cubic Cs2AgBiCl6 by MS-B86bl → volume 34 Å³ per atom [lab value: volume = 31.43 Å³/atom (293 K, diffraction)]
Ba2In2O5 [C2/m] by MACE-MPA-0 (machine-learned potential) → lowest optical phonon at the zone centre (negative if imaginary) 79.03 cm⁻¹